Calculated properties

Ti<sub>2</sub>W<sub>7</sub> (No. 164) was studied in PET-OMat-S (machine-learned potential), where its formation energy per atom equals -0.1 eV/atom. As measured, Ni3Sn (Pm-3m) has a volume of 13.03 Å³/atom (diffraction). L12 Ni<sub>3</sub>Sn (No. 221) was studied in DFT-LDA, where its volume equals 12 A^3/atom. Li2NbVSe4 (P-6m2) was studied in RPA@r²SCAN (remark: doubtful: it includes the strain energy of another functional's geometry), where its formation energy per atom equals -1.2 eV/atom. Within DFT-LDA, CdI2-type VTe<sub>2</sub> (+1% [0001] uniaxial strain) (remark: doubtful) is found to have a magnetocrystalline anisotropy per atom (positive favours an easy axis over an easy plane) of -0.118 meV atom⁻¹. In the lab, unstrained ZnO (P63mc) shows a band gap of 3.2 eV (bulk). Within DD-RSH-CAM, ZnO (No. 156) (-1.2% [11-20] uniaxial strain) is found to have a calculated E<sub>g</sub> of 3.2 eV. A nanosheet of AlSe was studied in rev-vdW-DF2, where its ionization potential (IP) equals 6.1 eV. TiTa<sub>7</sub> (No. 123) was studied in MACE-MPA-0 (machine-learned potential), where its formation energy per atom equals 0.0 eV/atom. Within r²SCAN+D3(BJ), NbSn<sub>2</sub>S<sub>4</sub>Se<sub>2</sub> (No. 156) is found to have a formation energy per atom of -0.5 eV/atom.